In experiments on unstrained Ca2SnO4 (Pbam), the band gap is 5.05 eV. At the HSE06 level, Ca2SnO4 (space group Pbam) (-1.5% biaxial strain in the (010) plane) shows a calculated smallest direct gap of 4.732 eV, an energy relative to the unstrained cell of 4.699 meV/atom and a mean in-plane stress, positive in tension of -3.623 GPa. At the LDA level, W₆Os₇ (space group R-3m, no. 166) (remark: doubtful: it includes the strain energy of another functional's geometry) shows a formation energy of 0.22 eV per atom. At the HISS+SOC level, BeZn₃Te₃S (space group R3m, no. 160) shows a calculated band gap of 2.19 eV. At the PET-OMAD-S (machine-learned potential) level, In₈AlGaAs₁₀ (space group Cm, no. 8) (-2% axial strain in the [010] direction) shows a volume of 26.9 Å³ per atom. According to PET-OMat-S (machine-learned potential), CaHfN₂ (space group Pmmn, no. 59) has a shear modulus (Hill average) of 30.44 GPa, a Young's modulus (Hill average) of 83.93 GPa, a Poisson's ratio (Hill average) of 0.379, a longitudinal speed of sound in a polycrystal of 4.922 km/s, a transverse speed of sound in a polycrystal of 2.175 km/s and an elastic Debye temperature of 290.6 K. According to PET-OMat-S (machine-learned potential), NiSn₂Bi (space group P2₁/m, no. 11) (remark: doubtful) has a lowest optical phonon at the zone centre (negative if imaginary) of 32.43 cm⁻¹. At the LDA level, LiTaI6 (space group C2/m) shows a hole mass (harmonic mean over directions) of 0.787 m_e. At the WC level, Pd₇PbP₂ (space group I4/mmm, no. 139) (remark: doubtful) shows a density of states within about 0.2 eV of the Fermi level of 0.430 states/eV per atom. At the PBEsol level, MoRuSi (space group P-6m2, no. 187) shows a bulk modulus of 270 GPa. According to optPBE-vdW, Co₃Zn₂Si (space group P-3m1, no. 164) has a calculated band gap of 0.00 eV. According to PBE0@PBE, CdZnS₂ (space group P3m1, no. 156) (+1% (0001) biaxial strain) has a calculated smallest direct gap of 3.156 eV. Experimentally, C3H6MoN2O6 (P21/m) at ambient pressure has a volume of 10.82 Å³/atom (173 K, diffraction). According to rVV10, C₃H₆MoN₂O₆ (space group P2₁/m, no. 11) (at a pressure of 3 GPa) has a volume of 9.5 Å³ per atom. At the r2SCAN level, platinum monogermanide (space group P6₃/mmc, no. 194) (fixed ZrGe cell) (remark: doubtful) shows a mean Fermi velocity of 6.877 10⁵ m/s. At the BLYP level, TaNbCN (space group Cm) (remark: doubtful: it includes the strain energy of another functional's geometry) shows an energy relative to the C2/m order of -0.460 meV/atom. At the PET-OMat-S (machine-learned potential) level, VCuTe2 (space group P21/m) shows a shear modulus (Hill average) of 30.19 GPa, a Young's modulus (Hill average) of 74.93 GPa, a Poisson's ratio (Hill average) of 0.241, a longitudinal speed of sound in a polycrystal of 3.647 km/s, a transverse speed of sound in a polycrystal of 2.131 km/s and an elastic Debye temperature of 247.1 K. According to GAM, MoRu₄Ge₃ (space group I4/mmm, no. 139) has a net magnetic moment of 0.22 μB per atom.